Calculated properties

Compound & Symmetry & System & Theory & Remark & Result & experimental value \\
\hline
rhombohedral lithium iridium selenide LiIrSe2 & R-3m & +3% biaxial strain in the (11-20) plane, other dimensions held & r2SCAN & - & energy relative to the unstrained cell 14.14 meV/atom; mean in-plane stress, positive in tension 3.807 GPa & - \\
HfZrPt4Ni2 & I4/mmm & - & PBEsol & - & formation energy -0.91 eV per atom & - \\
Ru4RhAl5 & P4/mmm & - & PET-OMat-S (machine-learned potential) & - & elastic constant C44 117.8 GPa; Poisson's ratio (Hill average) 0.280; longitudinal speed of sound in a polycrystal 6.442 km/s; transverse speed of sound in a polycrystal 3.562 km/s; elastic Debye temperature 495.6 K & - \\
InAlS3 & R32 & - & r2SCAN & - & calculated smallest direct gap 2.302 eV & - \\
Cs2PbF2Cl2 & I4/mmm & - & SevenNet-l3i5 (machine-learned potential) & - & lowest optical phonon at the zone centre (negative if imaginary) 34.11 cm⁻¹ & - \\
InSb (indium(III) antimonide) & - & +3.6% axial strain in the [110] direction & PET-MAD-S 1.6 (machine-learned potential) & without LO-TO splitting & highest zone-center phonon 175 cm⁻¹ & unstrained InSb (zincblende, F-43m): highest zone-centre phonon 179.6 cm⁻¹ (300 K, polarized micro-Raman) \\
Ge$_9$Pb & I$\bar{4}$m2, #119 & - & vdW-DF-cx & - & volume 25.3 Å³ per atom & - \\
WAlO4 & Cmmm & +2% biaxial strain in the (001) plane, other dimensions held & PET-OMAD-S (machine-learned potential) & - & energy relative to the unstrained cell 13.72 meV/atom; mean in-plane stress, positive in tension 10.44 GPa & - \\
Ba$_2$GeMg$_3$ & R$\bar{3}$m, #166 & - & HSE06 & - & lowest optical phonon at the zone centre (negative if imaginary) 46.19 cm⁻¹ & - \\
AsGa$_3$P$_2$ & P3m1, #156 & (0001) in-plane biaxial strain of -1.5% & HSE06 & - & calculated band gap 1.93 eV & - \\
CoNbPb & F$\bar{4}$3m, #216 & - & rSCAN & - & volume 18.1 Å³ per atom & - \\
W3Mo3SnGe & R3 & - & PBEsol & - & formation energy 0.07 eV per atom & - \\
YAgAs & P63/mmc & - & MACE-MPA-0 (machine-learned potential) & - & shear modulus (Hill average) 20.93 GPa; Young's modulus (Hill average) 57.85 GPa; Poisson's ratio (Hill average) 0.382; longitudinal speed of sound in a polycrystal 3.961 km/s; transverse speed of sound in a polycrystal 1.732 km/s; elastic Debye temperature 209.3 K & - \\
SrAg2S2 & I4/mmm & - & PBE0 & - & calculated smallest direct gap 2.312 eV & - \\
fluorite-type In$_2$Pt & - & - & r2SCAN+SOC & doubtful & density of states within about 0.4 eV of the Fermi level 0.329 states/eV per atom & - \\
Co$_5$Ga & Cmmm, #65 & - & N12 & - & magnetic moment 1.05 μB per atom & - \\
F$_6$Rb$_2$Zn & Fm$\bar{3}$m, #225 & - & PET-MAD-S 1.6 (machine-learned potential) & - & volume 16.7 Å³ per atom & - \\
BSc$_2$ & P$\bar{3}$m1, #164 & using the Sc$_2$C cell parameters & optPBE-vdW & - & density of states within about 0.2 eV of the Fermi level 1.489 states/eV per atom; mean Fermi velocity 2.033 10⁵ m/s & - \\
wurtzite beryllia & - & (10$\bar{1}$0) in-plane biaxial strain of -2% & HSE06 & - & calculated band gap 9.88 eV & unstrained BeO (P63mc): band gap 10.6 eV \\
Pt$_3$Ru & Pmmm, #47 & - & r2SCAN+rVV10 & - & volume 14.7 Å³ per atom & - \\
Sc3ZrCu2 & P4/mmm & -1.2% biaxial strain in the (001) plane & PET-OMat-S (machine-learned potential) & - & energy relative to the unstrained cell 1.731 meV/atom; mean in-plane stress, positive in tension -1.218 GPa & - \\
HKSn & Ama2, #40 & - & PBEsol & - & formation energy -0.20 eV per atom & - \\
HfAl5 & Cmmm & -1% uniaxial strain along [001] & HSE06 & - & calculated band gap 0.00 eV & - \\
AgAuF$_8$Na$_2$ & Fmmm, #69 & - & r2SCAN & - & hole mass (harmonic mean over directions) 2.580 m_e; highest zone-centre vibration of the computed cell 579.3 cm⁻¹; energy of mixing from NaAgF4 and NaAuF4 in the I4/mcm structure 0.991 meV/atom & - \\